First-principles data

Measurements on unstrained ZrN (Fm-3m) find a band gap of 0 eV (a metal, no gap).
Q: What does DFT (PBEsol) give for zirconium nitride (F-43m) (in the NbN lattice)?
A: The calculated band gap is 0.00 eV.

Task: estimate the DFT (PBEsol) result for K2CuGaF6 (Fm-3m) (pressurized to 3 GPa).
Answer: volume per atom 13.1 Å³/atom

Q: What does r2SCAN meta-GGA give for Mg4As2S (P3m1) (ordered, space group P3m1, 25% unlike pairs)?
A: The density of states within about 0.4 eV of the Fermi energy is 0.273 states/eV per atom.

Task: estimate the DFT (PBE) result for inverse spinel magnesium orthostannate (Imma) (+1.5% shear, axes [010] and [001]).
Answer: strain energy Es 0.794 meV per atom and shear stress σs 1.421 GPa